DFT results

Calculations on Bi1 Sc3 Se1 Te5 (Cm, no. 8) with r2SCAN+SOC (remark: doubtful: it includes the strain energy of another functional's geometry) yield a formation energy of -1.16 eV per atom.

With PBEsol+SOC, we obtain for Al1 Cu2 W1 (P4/mmm, no. 123) a density of states within about 0.2 eV of the Fermi level of 0.260 states/eV per atom and a mean Fermi velocity of 6.482 10⁵ m/s.

Calculations on Ca4 Cd1 Se6 Sr1 (C2/m, no. 12) with r2SCAN+SOC yield a volume of 26.4 Å³ per atom.

With MACE-MPA-0 (machine-learned potential), we obtain for ordered Mg₀.₇₅Cd₀.₂₅O (Pmm2, no. 25) a shear modulus (Hill average) of 39.82 GPa, a Young's modulus (Hill average) of 106.4 GPa, a Poisson's ratio (Hill average) of 0.336, a longitudinal speed of sound in a polycrystal of 6.256 km/s, a transverse speed of sound in a polycrystal of 3.111 km/s and an elastic Debye temperature of 446.9 K.

With TM, we obtain for Ag2 Cd1 Te4 Zr1 (I4̄2m, no. 121) a hole mass (harmonic mean over directions) of 0.829 m_e.

With DFT-HSE06, we obtain for LiSnF3 (R3m) (on the lattice of LiGeF3) a calculated smallest direct gap of 5.148 eV.

With DFT-r2SCAN, we obtain for Be1 Mn3 Te4 (P3m1, no. 156) (remark: not the ground state) a volume of 29.9 Å³ per atom.

With SevenNet-0+D3(BJ) (machine-learned potential), we obtain for Cu1 K4 Rb1 Sb2 (R3̄m, no. 166) a lowest optical phonon at the zone centre (negative if imaginary) of 34.67 cm⁻¹.

With DFT-r2SCAN, we obtain for Mo3 Nb2 Ta4 (P3̄m1, no. 164) a volume of 17.1 Å³ per atom.

With optB88-vdW, we obtain for Au1 Sn1 (I4/mmm, no. 139) a volume of 24.0 Å³ per atom. Experimentally, Au1 Sn1 (P63/mmc) has a volume of 22.35 Å³/atom (diffraction).

With MACE-MPA-0 (machine-learned potential), we obtain for Ag2 In1 Ni1 (I4/mmm, no. 139) a lowest optical phonon at the zone centre (negative if imaginary) of 81.81 cm⁻¹.

With DFT-HSE06, we obtain for ordered Mg₀.₂Hg₀.₈S₀.₈Se₀.₂ (R3m, no. 160) (biaxial ε∥ = +1.6%, (0001) plane) a calculated smallest direct gap of 0.728 eV, an energy relative to the unstrained cell of 4.103 meV/atom and a mean in-plane stress, positive in tension of 1.569 GPa.

Calculations on ordered Sn₀.₅Ge₀.₅Se₀.₅Te₀.₅ (P2₁/m, no. 11) with r2SCAN+rVV10 yield a formation energy of -0.19 eV per atom.

Calculations on Bi2 Ca1 O6 (P3̄1m, no. 162) (biaxial ε∥ = -0.5%, (0001) plane) with DFT-HSE06 yield a strain normal to the (0001) plane of 0.555 %.

With DFT (LDA), we obtain for Hf1 O4 Pb1 (Cmmm, no. 65) a volume of 12.9 Å³ per atom.

With DFT-r2SCAN, we obtain for Au2 Ba3 Pt1 Sb3 (R32, no. 155) a density of 8.139 g/cm³, a mean distance to the nearest neighbour of 2.985 Å, a lattice constant a of 8.118 Å, a lattice constant c of 14.65 Å and a mean distance from the Sb site to its 3 nearest neighbours of 2.706 Å.

With PBE0, we obtain for ordered In₀.₅Al₀.₅P₀.₅As₀.₅ (P3m1, no. 156) (shear strain of +3% between the [11̄00] and [0001] directions) a calculated smallest direct gap of 2.344 eV.

Calculations on Mg6 S5 Te1 (Cm, no. 8) with PET-OMAD-S+D3(BJ) (machine-learned potential) yield a volume of 23.2 Å³ per atom.

Calculations on ZrAlGe (P-62m) with DFT-PBEsol yield a volume of 17.3 Å³ per atom.

With DFT-PBEsol, we obtain for LaLuNi6Cu4 (P6/mmm) a volume of 13.7 Å³ per atom.

With DFT-HSE06, we obtain for CaN2 (I4/mmm) (on the lattice of SrN2) a density of states within about 0.2 eV of the Fermi level of 0.391 states/eV per atom and a mean Fermi velocity of 6.023 10⁵ m/s.

Calculations on Fe1 O1 Pd1 Te1 (P4/nmm, no. 129) (external pressure of 3 GPa) with DFT-r2SCAN (remark: doubtful: this method may have relaxed the cell to another structure than the given one) yield a net magnetic moment of 1.07 μB per atom.

Calculations on Cu2 Sr1 (Fd3̄m, no. 227) with DFT-PBEsol yield a bulk modulus of 58 GPa.

With DFT (LDA), we obtain for Cs2 Hg1 Te1 (Fm3̄m, no. 225) a volume of 39.3 Å³ per atom.

Calculations on Ag2 Ba1 Se2 (I4₁/amd, no. 141) with DFT-HSE06 (remark: without LO-TO splitting) yield a highest zone-center phonon frequency of 239 cm⁻¹.

Calculations on Ag1 Cu1 In2 S4 (I4̄, no. 82) with DFT-r2SCAN yield a volume of 22.8 Å³ per atom.

Calculations on SrCa2As2 (P-3m1) with DFT-PBEsol yield a bulk modulus of 39 GPa.

With r2SCAN+D3(BJ)-ATM, we obtain for Be2 N3 P1 (Cmc2₁, no. 36) (+0.75% [001] uniaxial strain) an energy relative to the unstrained cell of 0.781 meV/atom and a uniaxial stress, positive in tension of 4.286 GPa.

Calculations on BaSrMg4Cu4 (Cmmm) with MS0 yield a volume of 22.8 Å³ per atom.

Calculations on ordered SrS₀.₅Te₀.₅ (R3̄m, no. 166) with MS2 yield a calculated band gap of 2.03 eV.

With DFT-r2SCAN, we obtain for Pb2HfO4 (P42/mbc) a mean electron effective mass of 0.51 electron masses.

Calculations on Cs2AgScBr6 (Fm-3m) with DFT-HSE06 yield a formation energy of -1.74 eV per atom.